First-principles data

Within PET-OMAD-S (machine-learned potential), ordered Ge0.9Si0.1 (I-4m2) is found to have a min. optical phonon freq. at Γ (imag. as negative) of 59.92 1/cm.

tetragonal BaTiO3 (P4mm) (-4.5% uniaxial strain along [001]) was studied in DFT-LDA, where its effective mass of electrons equals 0.59 mₑ. Experiment gives BaTiO3 (P4mm) an electron mass of 6.5 m_e (n-type).

antiperovskite Mn3ZnC (Pm-3m) (spins ferromagnetic) was studied in GGA-PBE, where its N(E) within ~0.4 eV of EF equals 0.756 states/eV per atom, its spin polarization P close to the Fermi level equals -34.25 % and its maximum atom-resolved spin moment equals 2.347 μ_B. As measured, Mn3ZnC (Pm-3m) has an ordered moment of 1.3 μB (powder, for Mn, 295 K, neutron diffraction).

Within GGA-PBEsol, Cd (I4/mmm) is found to have a N(E) within ~0.2 eV of EF of 0.298 states/eV per atom, an average vF of 14.50 10⁵ m/s, an elastic constant C11 of 56.18 GPa, an elastic constant C12 of 56.75 GPa, an elastic constant C13 of 44.54 GPa and an elastic constant C33 of 144.0 GPa.

γ′-Cu3Al (biaxially strained by -3% in the (001) plane) was studied in r²SCAN, where its a equals 4.066 Å, its lattice constant b equals 4.979 Å, its c-axis lattice parameter equals 4.611 Å, its ρ equals 7.742 g/cm^3, its average nearest-neighbor distance equals 2.485 Å and its minimum distance from Al to its nearest neighbors equals 2.490 Å.

Within PBE+U, Gd2Ni3In9 (Cmcm) is found to have an a of 14.08 Å, a lattice constant b of 8.184 Å and a c-axis lattice parameter of 10.31 Å.

YSc3In3N7 (R3m) was studied in PET-OMAD-S (machine-learned potential), where its bulk modulus B equals 181 GPa.

Within DFT-LDA, CsI (Pm-3m) (using the TlI cell parameters) is found to have an isotropic shear modulus μ (Hill approximation) of 22.24 GPa, a Young's modulus (Voigt–Reuss–Hill average) of 58.26 GPa, an elastic constant C11 of 65.23 GPa, an elastic constant C12 of 43.94 GPa and an elastic constant C44 of 36.24 GPa. In experiments on unstrained CsI (CsCl type, Pm-3m), the shear modulus is 7.37 GPa (286 K, Hill average from single-crystal constants, ultrasonic pulse). In experiments on unstrained CsI (cubic, Pm-3m), the Young's modulus is 18 GPa (293 K, polycrystal average from single-crystal data).

Within GGA-PBE, Ag3Cd (Pnnm) (biaxially strained by -1% in the (100) plane) is found to have a N(E) within ~0.2 eV of EF of 0.281 states/eV per atom, an elastic strain energy of 1.568 meV atom⁻¹ and a mean in-plane stress (negative in compression) of -1.260 GPa.

beta-BiI (C2/m) was studied in r2SCAN+D3(BJ), where its a equals 14.83 Å, its lattice constant b equals 4.374 Å, its c-axis lattice parameter equals 10.62 Å, its ρ equals 6.822 g/cm^3, its average nearest-neighbor distance equals 3.081 Å and its conventional unit cell angle β equals 108.4 deg. Measurements on it find a = 14.251, b = 4.43, c = 19.976 Å (single crystal, 300 K, single-crystal X-ray diffraction, on the paper's own axes).

NaCu3Ru2S6 (C2/m) was studied in WC, where its volume equals 19.1 Å³/atom.

Within DFT-LDA, CuGaO2 (P3m1) is found to have a magnetic moment of 0.00 μB/atom.

Within GGA-PBEsol, Zn4ZrP2As2 (P4/mmm) is found to have a volume of 19.2 Å³/atom.

Within GGA-PBE, VFeCoGe (F-43m) (-1.5% [111] uniaxial strain) is found to have a magnetic moment of 0.49 μB/atom. Experimentally, unstrained VFeCoGe (alloy, Im-3m) has a saturation moment per atom of 0.4481 μB (100 K, magnetization isotherm to 3 T).

Within GGA-PBEsol, Fe2CoNi2 (R-3m) (-1.5% biaxial strain in the (0001) plane) is found to have a N(E) within ~0.2 eV of EF of 1.227 states/eV per atom, a spin polarization P close to the Fermi level of -39.27 %, a maximum atom-resolved spin moment of 2.252 μ_B, an elastic strain energy of 7.557 meV atom⁻¹ and a mean in-plane stress (negative in compression) of -6.637 GPa.

KBiTi2O6 (Pmm2) was studied in r²SCAN, where its calculated energy gap equals 3.01 eV. When K0.5Bi0.5TiO3 (alloy, P4mm) is measured, the optical gap is 3.01 eV (ceramic, direct, UV-visible).